Computed values

Q: What does HSE06@PBE give for 6H-SiC in P63mc (-1% biaxial strain in the (0001) plane)?
A: The calculated energy gap is 2.89 eV.
When unstrained SiC (6-layer polytype, P63mc) is measured, the band gap is 3.02 eV (an indirect gap, less the exciton's binding energy, at 4.2 K, by photoluminescence).

Q: What does WC give for PtCo6CuAl8 in Pmmm?
A: The calculated energy gap is 0.00 eV.

Task: estimate the LDA result for PbTiO$_3$ in #99 (+1.2% (001) biaxial strain).
Answer: calculated energy gap 1.51 eV

Q: What does PBE give for BiVTe$_4$ in #187?
A: The calculated energy gap is 0.00 eV.